{"formula": "As5Ga3In2", "sg": "#160", "xc": "GFN1-xTB (tight binding)", "volume per atom [Å³ per atom]": 24.8}
{"formula": "Ge2O6TiZr", "sg": "#107", "xc": "MACE-MPA-0 (machine-learned potential)", "volume per atom [Å³ per atom]": 14.2}
{"formula": "Ge2MgO6Zn", "sg": "#146", "case": "uniaxial [11-20] strain of -1.6%", "xc": "GGA-PBEsol", "volume per atom [Å³ per atom]": 9.8}
{"formula": "HfZrO4", "sg": "P-4m2", "xc": "r²SCAN", "volume per atom [Å³ per atom]": 11.1}
{"formula": "GeSi2Sn", "sg": "#25", "case": "biaxially strained by +1% in the (001) plane", "xc": "LDA", "volume per atom [Å³ per atom]": 23.6}
{"formula": "BiFeO6Sc2", "sg": "#8", "case": "biaxially strained by +2% in the (001) plane", "xc": "PET-OMat-S (machine-learned potential)", "volume per atom [Å³ per atom]": 18.4}
{"formula": "CdZn4O5", "sg": "I-4m2", "xc": "r²SCAN", "volume per atom [Å³ per atom]": 12.7}
{"formula": "Co3Cu2Ni3", "sg": "#115", "xc": "SevenNet-l3i5 (machine-learned potential)", "volume per atom [Å³ per atom]": 11.1}
{"formula": "alpha-N4Si3", "sg": "#159", "xc": "GFN1-xTB (tight binding)", "volume per atom [Å³ per atom]": 11.4, "measured": "volume = 10.49 Å³/atom (diffraction)"}
{"formula": "GeHfPd", "sg": "#129", "xc": "r²SCAN", "volume per atom [Å³ per atom]": 18.1}
{"formula": "MgN2Sn", "sg": "#156", "case": "at a pressure of 16 GPa", "xc": "RPBE", "volume per atom [Å³ per atom]": 13.4}
{"formula": "AlCuPt2", "sg": "#123", "case": "biaxially strained by +1% in the (100) plane", "xc": "EAM (force field)", "volume per atom [Å³ per atom]": 14.1}
{"formula": "O2Si", "sg": "#182", "case": "at a pressure of 4 GPa", "xc": "GGA-PBE", "volume per atom [Å³ per atom]": 14.7, "measured": "O2Si (P3221) at ambient pressure: volume = 12.54 Å³/atom (diffraction)"}
{"formula": "InGaAsSb", "sg": "R3m", "xc": "GGA-PBEsol", "volume per atom [Å³ per atom]": 28.4}
{"formula": "Pb2SSe", "sg": "#166", "xc": "GGA-PBEsol", "volume per atom [Å³ per atom]": 26.9}
{"formula": "GaInN3Sc", "sg": "#12", "xc": "PET-OMat-S (machine-learned potential)", "volume per atom [Å³ per atom]": 11.6}